[r2SCAN+rVV10] Hg3I (space group I41/amd), no spin: formation enthalpy = -0.05 eV/atom
[DFT (r2SCAN)] cubic Ac-Au-In compound AcAu2In (space group #225): formation enthalpy = -0.71 eV/atom
[DFT-PBEsol] tetragonal KPd2Si2 (potassium palladium silicide) (space group #139): formation enthalpy = -0.40 eV/atom
[r2SCAN+rVV10] tetragonal YBiSe (yttrium bismuth selenide) (space group #129): formation enthalpy = -1.42 eV/atom
[DFT (r2SCAN)] orthorhombic CuSiAsS (space group #29): formation enthalpy = -0.34 eV/atom
[DFT (r2SCAN)] orthorhombic KMoO2(AsO4) (space group #70): formation enthalpy = -1.87 eV/atom
[DFT (r2SCAN)] cubic Ca4Ga3Al3O13 (calcium gallium aluminum oxide) (space group #218): formation enthalpy = -2.88 eV/atom
[r2SCAN+rVV10] tetragonal Tl2CdSe4 (thallium cadmium selenide) (space group #82): formation enthalpy = -0.38 eV/atom
[r2SCAN+U] cubic ordered KMg0.5Zn0.5F3 (space group #225): formation enthalpy = -3.22 eV/atom
[r2SCAN+rVV10] K2TlAsS3 (space group P213): formation enthalpy = -0.87 eV/atom
[hybrid DFT (HSE06)] LuMg4O4N (space group I4/mmm): formation enthalpy = -2.51 eV/atom
[DFT (r2SCAN)] ScTcB4 (space group Cmmm): formation enthalpy = -0.68 eV/atom
[hybrid DFT (HSE06)] rhombohedral BaPbZr2O6 (barium lead zirconium oxide) (space group #146): formation enthalpy = -2.97 eV/atom
[optB86b-vdW] trigonal Ca4Bi2Te3I2 (space group #164): formation enthalpy = -1.36 eV/atom
[DFT (r2SCAN)] tetragonal Mg-Pd compound Mg6Pd (space group #139): formation enthalpy = -0.21 eV/atom [experiment: Mg6Pd (Mg6Pd intermetallic, F-43m): formation enthalpy = -196 kJ/mol (298 K, solution calorimetry in liquid Al)]
[DFT (r2SCAN)] monoclinic NaSbO2 (space group #15): formation enthalpy = -1.61 eV/atom
[DFT (r2SCAN)] trigonal ZnTi2SnO6 (zinc titanium tin oxide) (space group #147): formation enthalpy = -2.60 eV/atom
[DFT (r2SCAN)] tetragonal W3Mn3C (tungsten manganese carbide) (space group #123): formation enthalpy = 0.15 eV/atom
[DFT (r2SCAN)] LaAcAl2O6 (space group P4/mmm): formation enthalpy = -3.60 eV/atom
[r2SCAN+rVV10] Fr2SnBi2 (space group Cccm): formation enthalpy = -0.36 eV/atom
[r2SCAN+rVV10] orthorhombic ScHfTe4I (space group #25): formation enthalpy = -0.97 eV/atom
[DFT-PBEsol] orthorhombic Li2HgBr4 (lithium mercury bromide) (space group #31): formation enthalpy = -1.06 eV/atom
[DFT (LDA)] RbAgTa2O6 (space group Fm-3m): formation enthalpy = -2.57 eV/atom
[DFT (r2SCAN)] orthorhombic Ba-Ag-Au compound Ba2AgAu (space group #38): formation enthalpy = -0.52 eV/atom